1. ordered CdS0.5Se0.5 (space group R3m, rhombohedral), biaxial ε∥ = -1%, (0001) plane: DFT (PBEsol) cell volume per atom 26.2 Å³ per atom
2. NiGe2 (nickel digermanide) (space group Cmce, orthorhombic), biaxial ε∥ = +1%, (001) plane: vdW-DF-cx cell volume per atom 15.3 Å³ per atom
3. CdY (space group Pm-3m, cubic): DFT-LDA cell volume per atom 24.2 Å³ per atom [expt.: volume 25.72 Å³/atom (diffraction)]
4. NiTaNbMo3 (space group Cmm2): PET-OMat-S (machine-learned potential) cell volume per atom 15.7 Å³ per atom
5. 4H-silicon carbide (space group P63mc, hexagonal): DFT (PBEsol) cell volume per atom 10.5 Å³ per atom [expt.: SiC (R3m): volume 10.36 Å³/atom (diffraction)]
6. Rb2GeSe3 (space group C2/m, monoclinic): CHGNet 0.3.0 (machine-learned potential) cell volume per atom 36.8 Å³ per atom [expt.: volume 33.99 Å³/atom (diffraction)]
7. AlYN2 (space group P4/mmm, tetragonal): DFT (PBE) cell volume per atom 12.2 Å³ per atom
8. VTi6C2N5 (space group R3m, rhombohedral): PET-OMat-S (machine-learned potential) cell volume per atom 9.7 Å³ per atom
9. GaB2N3 (space group Imm2, orthorhombic), biaxial ε∥ = +1.6%, (001) plane: PET-OMAD-S (machine-learned potential) cell volume per atom 7.6 Å³ per atom
10. InSc3Y3N7 (space group R3m, rhombohedral), biaxial ε∥ = +0.75%, (0001) plane: PET-OMat-S (machine-learned potential) cell volume per atom 13.2 Å³ per atom
11. SnO2 (tin dioxide) (space group Imma, orthorhombic): MACE-MPA-0+D3(BJ) (machine-learned potential) cell volume per atom 21.8 Å³ per atom [expt.: SnO2 (P42/mnm): volume 11.92 Å³/atom (diffraction)]
12. SnGeSi2O8 (space group P1, triclinic), biaxial ε∥ = +0.5%, (001) plane: DFT-LDA cell volume per atom 13.8 Å³ per atom
13. Al2Ge4O11 (space group P-1, triclinic): rev-vdW-DF2 cell volume per atom 13.8 Å³ per atom
14. Mo5HfCN5 (space group P3m1, trigonal): DFT (PBEsol) cell volume per atom 10.1 Å³ per atom
15. PtS2 (platinum disulfide) (space group P-3m1, trigonal): r2SCAN+rVV10 (remark: doubtful: it relaxed to a cell whose proportions differ from the given one's by over 8%) cell volume per atom 18.7 Å³ per atom [expt.: volume 18.26 Å³/atom (diffraction)]
16. Ta2YLaO8 (space group P2, monoclinic), biaxial ε∥ = +1%, (010) plane: MACE-MPA-0 (machine-learned potential) cell volume per atom 13.5 Å³ per atom
17. bronze-phase titanium dioxide, biaxial ε∥ = -1.5%, (001) plane: PET-OMat-S (machine-learned potential) cell volume per atom 12.0 Å³ per atom [expt.: unstrained TiO2 (P42/mnm): volume 10.38 Å³/atom (diffraction)]
18. ZrCoP (space group F-43m): r2SCAN meta-GGA cell volume per atom 15.2 Å³ per atom
19. ScAlN2 (space group R-3m): rev-vdW-DF2 cell volume per atom 9.9 Å³ per atom
20. kesterite-type CZTSe, biaxial ε∥ = +2.4%, (001) plane: PBEsol+U cell volume per atom 22.9 Å³ per atom [expt.: unstrained Cu2ZnSnSe4 (I-42m): volume 22.93 Å³/atom (diffraction)]
21. Ti3CaSr2O9 (space group Cmmm, orthorhombic): DFT-LDA cell volume per atom 11.4 Å³ per atom
22. LaCaNa3Se4 (space group P-43m, cubic): DFT (PBE) cell volume per atom 33.3 Å³ per atom
23. ordered Zr0.5Ti0.5Si (space group Pmc21, orthorhombic), +2% uniaxial deformation along [100]: CHGNet 0.3.0 (machine-learned potential) cell volume per atom 16.6 Å³ per atom
24. ZnPbO2 (space group P4/nmm, tetragonal), biaxial ε∥ = +2%, (001) plane: PBE+D3(BJ) cell volume per atom 18.4 Å³ per atom
25. InNi6As (space group P4/mmm, tetragonal), biaxial ε∥ = -1%, (001) plane: DFT (PBE) cell volume per atom 12.2 Å³ per atom
26. Pb2YInTe5 (space group P21): PET-OMAD-S (machine-learned potential) cell volume per atom 32.6 Å³ per atom
27. YGe2NbO8 (space group I-4, tetragonal), -2% uniaxial deformation along [100]: SevenNet-l3i5 (machine-learned potential) cell volume per atom 10.9 Å³ per atom
28. MgZnSe2 (space group R3m): DFT (PBEsol) cell volume per atom 24.3 Å³ per atom
29. AlGaIn2Se6 (space group R3, rhombohedral): MACE-MPA-0 (machine-learned potential) cell volume per atom 23.9 Å³ per atom
30. CoIr (space group R-3m, rhombohedral), biaxial ε∥ = -0.5%, (0001) plane: DFT (PBEsol) cell volume per atom 12.3 Å³ per atom
31. Cs2Te (space group P63/mmc): PBE+D3 cell volume per atom 49.6 Å³ per atom
32. ZnPbSe2 (space group P-6m2, hexagonal), 1.5 GPa: rev-vdW-DF2 cell volume per atom 29.2 Å³ per atom